First-principles data

When the cesium potassium molybdenum fluoride Cs2KMoF6 in Fm-3m, no. 225 is calculated with HSE06 hybrid DFT, the lattice constant a is 9.281 Å, the density is 4.278 g/cm³ and the mean distance to the nearest neighbour is 2.355 Å. As measured, Cs2KMoF6 (Fm-3m) has a = 9.21 Å (powder, X-ray diffraction) and a density of 4.32 g/cm³ (elpasolite, powder).
We ran AM05 on Cd3ZnTe3S in Cm, no. 8 and found that its theoretical smallest direct gap is 0.743 eV.
When the Nb-Co-Al compound NbCo4Al in F-43m, no. 216 ([001] axis strained uniaxially by -1.5%) is calculated with MACE-MPA-0 (machine-learned potential), the volume is 12.1 Å³ per atom.
When the Y-Sc-Au-Ag compound YScAuAg in P4mm, no. 99 is calculated with GGA-PBEsol, the theoretical band gap is 0.00 eV.
We ran DFT-LDA on the barium gallium tungsten oxide Ba3Ga2WO9 in P-3m1, no. 164 (in the Ba3In2WO9 lattice) and found that its theoretical smallest direct gap is 2.099 eV.
We ran SevenNet-0 (machine-learned potential) on Mo2CGe in R3m, no. 160 and found that its formation energy is -0.23 eV per atom.
When the Mg-Cd-Pt-In compound MgCdPt2In2 in P-4m2, no. 115 (biaxial ε∥ = -1%, (001) plane) is calculated with r2SCAN meta-GGA, the lattice constant a is 4.458 Å, the lattice constant c is 6.403 Å, the density is 9.871 g/cm³, the mean distance to the nearest neighbour is 2.737 Å, the shortest distance from Cd to its first shell of neighbours is 2.767 Å and the longest distance from Cd to its first shell of neighbours is 2.767 Å.
We ran B1WC on Zn4SSe3 in Cm, no. 8 (biaxial ε∥ = -1%, (001) plane) and found that its theoretical band gap is 2.39 eV.
We ran r2SCAN meta-GGA on SnSiGe2 in P-4m2, no. 115 and found that its theoretical band gap is 0.29 eV.
We ran DFT-LDA on 3R-CuScO2 and found that its theoretical band gap is 2.17 eV. In the lab, it shows an optical gap of 3.88 eV (3-layer polytype, powder, UV-vis absorption spectra).
We ran AM05 on Ni5GeAs in P4/mmm and found that its density of states within about 0.2 eV of the Fermi level is 0.612 states/eV per atom.
When the magnesium cadmium zinc selenide Mg3CdZn2Se6 in P1, no. 1 is calculated with HSE06 hybrid DFT, the theoretical band gap is 2.79 eV.
We ran r2SCAN meta-GGA on ScRh2PtB in P4/mmm and found that its density of states within about 0.2 eV of the Fermi level is 0.047 states/eV per atom.
When the rubidium cesium mercury phosphide Rb2Cs2HgP2 in R-3m, no. 166 is calculated with GGA-PBEsol, the volume is 41.1 Å³ per atom.
When Ga3B2P3Sb2 in R3m, no. 160 (biaxial ε∥ = +1%, (0001) plane) is calculated with SCAN+rVV10, the density of states within about 0.2 eV of the Fermi level is 0.100 states/eV per atom.
We ran GGA-PBEsol on AlTiTa in P4/nmm and found that its bulk modulus is 135 GPa.